First-principles data

formula; symmetry; theory; enthalpy of formation [eV atom⁻¹]; experimental value
spinel MgRh2O4; -; DFT-r2SCAN; -1.50; -
Ti8O13; R-3; r²SCANh; -3.21; -
sphalerite (ZnS); -; DFT-HSE06; -0.97; formation enthalpy = -206 kJ/mol, or -1.07 eV/atom (298 K, thermochemical tables)
Cu3Sc3Te8; R-3m; DFT-r2SCAN; -0.72; -
Mn2VO5; C2/c; DFT-r2SCAN; -2.30; -
tetragonal B2 Ge1 Ta5; #140; DFT-r2SCAN; -0.66; -
monoclinic sodium bismuth oxide (Na5BiO5); #12; DFT-r2SCAN; -1.51; -
orthorhombic scandium nickel boride (ScNiB4); #55; DFT-r2SCAN; -0.60; -
trigonal zinc manganese sulfide (Zn3MnS4); #156; r²SCAN+rVV10; -0.99; -
orthorhombic Cd4 S1 Se3; #25; r²SCAN+rVV10; -0.74; -
rhombohedral magnesium zirconium nitride (MgZrN2); #166; DFT-r2SCAN; -1.60; -
InSiP; Imm2; r²SCAN+rVV10; -0.18; -
eta-Fe2C; -; OFR2; 0.05; Fe2C (phase not stated): formation enthalpy = 20.6 kJ/mol, or 0.0712 eV/atom (298 K)
monoclinic Ag2 Be1 Ge1 O4; #7; DFT-HSE06; -1.37; -
triclinic magnesium zirconium nitride (Mg4ZrN4); #2; r²SCAN+rVV10; -1.15; -
monoclinic cobalt nickel hydride (CoNi4H); #10; DFT-r2SCAN; 0.03; -
tetragonal barium silver oxide (BaAgO2); #123; DFT-r2SCAN; -1.62; -
orthorhombic barium bismuth oxide (Ba5Bi2O2); #46; DFT-r2SCAN; -1.91; -
cuprite (Cu2O); -; DFT-r2SCAN; -0.49; formation enthalpy = -39.8 kcal/mol (298 K)
Zn3Al4Cr2O12; C2/m; r²SCAN+U; -2.74; -
orthorhombic calcium platinum germanide (CaPtGe2); #71; DFT-r2SCAN; -0.79; -
MgCd2Se3; Cmc21; DFT-HSE06; -0.98; -
orthorhombic SrPdTl2 intermetallic; #63; DFT-r2SCAN; -0.49; -
monoclinic Hf1 O5 Te1; #14; DFT-r2SCAN; -2.15; -